Computed values

crystal, symmetry, system, functional, remark, calculated band gap [eV], observed
Zn2HfSnO6, "Cm, #8", -, r2SCAN, -, 2.24, -
wulfenite (PbMoO4), -, "(001)-oriented surface, 6.0 Å thick film", HSE06@PBE, -, 4.43, -
ScFeCl6, "R3, #146", "two-dimensional (2D) nanosheet, 2 monolayers", LAK, -, 1.84, -
ordered In0.5Ga1.5BP3, "C2, #5", -, HSE06@PBE, -, 1.68, -
NbO2, "C2/m, #12", "(100)-oriented surface, 12.2 Å thick film", PBEsol, -, 0.00, bulk NbO2 (I41/a): band gap = 0.88 eV
RbF, Fm-3m, "(001) surface, 8.2 Å film", HSE06@PBE, -, 6.80, "bulk RbF (NaCl structure, Fm-3m): band gap = 10.35 eV"
ordered Ga0.5Al0.5As0.5Sb0.5, "P3m1, #156", -, PBEsol, doubtful: the gap is so narrow that the bands may be crossed or inverted, 0.13, -
ZrGe2, "Cmcm, #63", "(001)-oriented surface, 7.5 Å thick film", PBE, -, 0.00, "bulk ZrGe2 (oC12 (ZrSi2), Cmcm): band gap = 0 eV (a metal, no gap)"
ZrO2, -, "film, in (100) orientation,, film thickness ~10 Å", HSE06@PBE, -, 5.45, -
Rb2SiF6, "Fm-3m, #225", -, HSE06@PBE, -, 9.60, -
SnO2, "P3221, #154", "(0001)-oriented surface, 14.6 Å thick film", HSE06@PBE, -, 3.26, "bulk SnO2 (P42/mnm): band gap = 3.6 eV (300 K, optical)"
ordered Sn0.75Ge0.25Se, "R3m, #160", -, HSE06, -, 0.00, -
ordered In0.5Al0.5As0.25P0.25Sb0.5, "Pm, #6", -, PBE0, -, 1.34, -
SnGeO4, P2/c, "(001) surface, 10.1 Å film", PBE, -, 0.75, -
zincblende BeS, "F-43m, #216", "(110)-oriented surface, 20.7 Å thick film", WC, -, 4.16, bulk BeS (F-43m): band gap = 5.5 eV
triclinic RuP4, -, "(001)-oriented surface, 11.7 Å thick film", PBE0@PBE, "doubtful: the step to a band edge, which was taken from another method's bands, may not hold here", 1.58, "bulk RuP4 (h, triclinic, P-1): band gap = 0.64 eV (powder, 400 to 550 K, thermal gap, twice the resistivity activation energy, resistivity vs temperature)"
SnGe2N4, "P21/m, #11", -, HSE06@PBE, -, 2.51, -
CdNiCl4, C2/m, -, rVV10, -, 1.26, -
Ga2CO, "R3m, #160", "(11-20)-oriented surface, 6.6 Å thick film", r2SCAN, -, 0.31, -
LiNbO3-type LiTaO3, -, -, PBE, -, 3.86, band gap = 4.7 eV
Bi2SSeTe, "R3m, #160", "two-dimensional (2D) nanosheet, 3 monolayers", HSE06@PBE, -, 1.02, -
NaBiS2, -, "film, in (11-20) orientation,, approximately 8 Å thick, {110} in cubic notation, with titanium replacing the outermost bismuth", HSE06, -, 0.00, -
Cs2SiAsP, "Ima2, #46", -, HSE06@PBE, -, 1.91, -
HfTiS4, Cmmm, "(010) surface, 8.4 Å film", r2SCAN, -, 0.67, -